- tetragonal HfTiN2S (I4mm), -1% biaxial strain in the (001) plane: AM05 theoretical smallest direct gap 0.664 eV
- B20-type MnGe: DFT (r2SCAN) density of states within about 0.2 eV of the Fermi level 0.491 states/eV per atom, spin polarisation near the Fermi level -15.39 %, largest spin moment on one atom 2.853 μB [experiment: ordered moment = 1.83 μB (B20 cubic, for Mn, 10 K, neutron powder diffraction)]
- monoclinic K2InI5 (C2): CAM-B3LYP+SOC theoretical smallest direct gap 5.345 eV, shear modulus (Hill average) 2.57 GPa, Young's modulus (Hill average) 6.74 GPa, Poisson's ratio (Hill average) 0.313, longitudinal speed of sound in a polycrystal 1.702 km/s, transverse speed of sound in a polycrystal 0.887 km/s
- orthorhombic Ir2RhAl3 (Cmmm), -2% biaxial strain in the (001) plane: DFT (PBEsol) energy relative to the unstrained cell 10.03 meV/atom, mean in-plane stress, positive in tension -4.903 GPa
- cubic Co3Ni (Pm-3m): PBEsol+DMFT largest lasting moment of a d shell in the paramagnet 0.950 μB, largest instantaneous moment of a d shell 1.661 μB, mass enhancement of the quasiparticles 2.590
- orthorhombic Sc2HfZrTi4Sb4 (Amm2): MS0 formation energy -0.7 eV per atom
- orthorhombic Ga5PAs2Sb2 (Imm2): PET-OMat-S (machine-learned potential) volume 26 Å³ per atom
- orthorhombic HfZrCo2Zn (Imm2), +0.75% uniaxial strain along [010]: DFT (PBEsol) (remark: without LO-TO splitting) highest zone-center phonon frequency 263 cm⁻¹
- tetragonal TaRhCoZn (I-4m2), at 20 GPa: DFT (PBEsol) density of states within about 0.2 eV of the Fermi level 0.348 states/eV per atom, mean Fermi velocity 5.516 10⁵ m/s
- Be2Si2As3P (C2): DFT (r2SCAN) mean electronic relative permittivity 9.413, long-wavelength refractive index (mean over directions) 3.068
- La3O4Br (P4/mmm): r2SCAN+D4 mean electronic relative permittivity 4.075, long-wavelength refractive index (mean over directions) 2.019, birefringence (extraordinary less ordinary index) -0.156
- tetragonal Zr4GeSi (I422): SCAN+rVV10 (remark: doubtful: it includes the strain energy of another functional's geometry) formation energy -0.8 eV per atom